Calculated properties

crystal, space group, system, theory, bulk resistivity at room temperature [μΩ cm], expt.
γ-TiAl, No. 123, at 4 gigapascals, PBEsol, 18, TiAl (phase not stated) at ambient pressure: resistivity = 48.5 μΩ cm (fused sample)
rocksalt TaC, No. 225, "biaxial ε∥ = +0.8%, (001) plane", PBEsol, 16, "unstrained TaC (Fm-3m): resistivity = 25 μΩ cm (295 K, handbook value)"